First-principles data

Calculations on orthorhombic Ge<sub>3</sub>Ta<sub>3</sub>TiV<sub>2</sub> (space group Amm2) with PBEsol yield a V/N of 15.3 Å³ per atom.
With PBEsol, we obtain for Au2CuIn4 (space group C2/m) (at 1 GPa) a V/N of 20.3 Å³ per atom.
Calculations on Sr2TaO4 (space group I4/mmm) (+1.5% uniaxial strain along [100]) with MS-B86bl yield a V/N of 15.1 Å³ per atom.
Calculations on triclinic C<sub>7</sub>H<sub>6</sub>ClNO<sub>2</sub> (space group P-1) (at a pressure of 4.5 GPa) with rVV10 yield a V/N of 8.6 Å³ per atom. When C7H6ClNO2 (P-1) at ambient pressure is measured, the volume is 10.99 Å³/atom (293 K, diffraction).
Calculations on HfZrSe2Te2 (space group P-3m1) (-1% biaxial strain in the (0001) plane) with rev-vdW-DF2 yield a V/N of 27.2 Å³ per atom.
With PET-OMAD-S (machine-learned potential), we obtain for cubic Ag<sub>2</sub>CaGe (space group Fm-3m) a V/N of 19.2 Å³ per atom.
With rev-vdW-DF2, we obtain for monoclinic NbS<sub>6</sub>SnV (space group Cm) a V/N of 19.8 Å³ per atom.
With r²SCAN, we obtain for LaIrNbO6 (space group P-31c) a V/N of 13.9 Å³ per atom.
Calculations on Nb2MoN3 (space group I4/mmm) with PBEsol yield a V/N of 10.3 Å³ per atom.
With MACE-MPA-0+D3(BJ) (machine-learned potential), we obtain for Kr (space group P63/mmc) a V/N of 50.3 Å³ per atom.
Calculations on Mo3Co3Pt2 (space group Pmm2) with SevenNet-l3i5 (machine-learned potential) yield a V/N of 14.1 Å³ per atom.
With r2SCAN+D3(BJ), we obtain for C13H10N4O5 (space group C2) a V/N of 9.5 Å³ per atom. Experimentally, it has a volume of 9.89 Å³/atom (120 K, diffraction).
With r²SCAN, we obtain for defect chalcopyrite cadmium aluminum selenide a V/N of 26.0 Å³ per atom. Experimentally, CdAl2Se4 (I-4) has a volume of 25.20 Å³/atom (diffraction).
Calculations on HfMo3C2N2 (space group C2/m) with PBEsol yield a V/N of 10.5 Å³ per atom.
With r²SCAN, we obtain for Co2Ga3 (space group P-3m1) a V/N of 13.3 Å³ per atom.
With PBEsol, we obtain for monoclinic Hf<sub>3</sub>Mn<sub>2</sub>Si<sub>4</sub> (space group C2/m) (+2.25% (001) biaxial strain) a V/N of 15.5 Å³ per atom.